Computed values

Formula & Space group & System & Theory & Volume [Å3/atom] & lab value \\
\hline
XeC2O4F2 & C2/m & at 0.5 GPa & r2SCAN+D3(BJ) & 16.4 & - \\
Ba3Mg4Zn2Sb6 & P31m & -0.8% uniaxial strain along [11-20] & GGA-PBEsol & 30.3 & - \\
Sb4SSe5 & C2/m & - & GGA-PBEsol & 27.4 & - \\
Cs2PdHgBr6 & I4/mmm & - & PET-MAD-S 1.6 (machine-learned potential) & 34.6 & - \\
PbCrF6 & R-3 & - & PET-OMat-S (machine-learned potential) & 17.7 & - \\
In4Bi2SeS & I-4m2 & - & HSE & 27.1 & - \\
CSe2 & Pa-3 & at 0.5 GPa & r2SCAN+D3(BJ) & 28.3 & - \\
Ba7Sb3N2 & I4/mmm & at 4.5 GPa & SG4 & 30.7 & - \\
orthorhombic tridymite (SiO2) & C2221 & +2% uniaxial strain along [100] & non-SCC DFTB (tight binding) & 14.3 & unstrained SiO2 (C2221): volume 15.08 Å³/atom (diffraction) \\
Cs2AgRhCl6 & Fm-3m & - & PET-OMAD-S (machine-learned potential) & 25.3 & - \\
Ca2SnO4 & Pbam & -1.5% biaxial strain in the (010) plane & LAK & 13.1 & unstrained Ca2SnO4 (Pbam): volume 13.02 Å³/atom (diffraction) \\
Be2SnPbAs4 & I-4 & - & PET-OMAD-S (machine-learned potential) & 22.4 & - \\
Cu2SiTe3 & Imm2 & - & r2SCAN+SOC & 26.1 & - \\
NbC & P-6m2 & - & HSE & 11.4 & NbC (Fm-3m): volume 11.16 Å³/atom (diffraction) \\
C4H4Cl2 & P-1 & at 4.5 GPa & r2SCAN+D3(BJ) & 10.4 & - \\
calcite-type GaBO3 & R-3c & - & PET-OMAD-S (machine-learned potential) & 8.6 & volume 8.53 Å³/atom (100 K, diffraction) \\
Ca2Al2Te5 & P-3m1 & - & HSE06+D3 & 33.0 & - \\
MnFe3B4 & C2/m & - & GGA-PBEsol & 7.8 & - \\
WRuCo4 & F-43m & - & PET-OMat-S (machine-learned potential) & 11.9 & - \\
delafossite PdCoO2 & - & -2% uniaxial strain along [0001] & MACE-MPA-0 (machine-learned potential) & 10.9 & - \\
Cu2CdGeSeS3 & P1 & - & SevenNet-l3i5 (machine-learned potential) & 21.3 & - \\
AgSeO2F & P21/m & - & r²SCAN & 15.7 & - \\
Sr2PtIn3Ga4 & P-4m2 & - & GGA-PBEsol & 22.8 & - \\
Mg2HgSSe2 & Cmc21 & - & HSE & 26.1 & - \\
hexagonal Be3N2 & - & -1.5% biaxial strain in the (0001) plane & GGA-PBEsol & 6.7 & unstrained Be3N2 (Ia-3): volume 6.75 Å³/atom (diffraction) \\
MgGa2O4 & Cmce & - & r²SCAN & 10.9 & - \\
2H-YCuO2 & P63/mmc & -3% biaxial strain in the (0001) plane & PET-OMat-S (machine-learned potential) & 14.9 & - \\
Pb4H6Cl10Si4 & P-1 & at 1.5 GPa & r2SCAN+rVV10 & 21.9 & - \\
MgCd5S5Se & P3m1 & - & r²SCAN & 25.6 & - \\
PdO2F & C2221 & +1.5% biaxial strain in the (010) plane & GGA-PBEsol & 11.7 & - \\
C5BCl2MnO5 & Fdd2 & at 2 GPa & r2SCAN+D3(BJ) & 14.7 & C5BCl2MnO5 (Fdd2) at ambient pressure: volume 17.30 Å³/atom (173 K, diffraction) \\
CaIn2PbCl6 & R3 & - & r²SCAN & 31.9 & - \\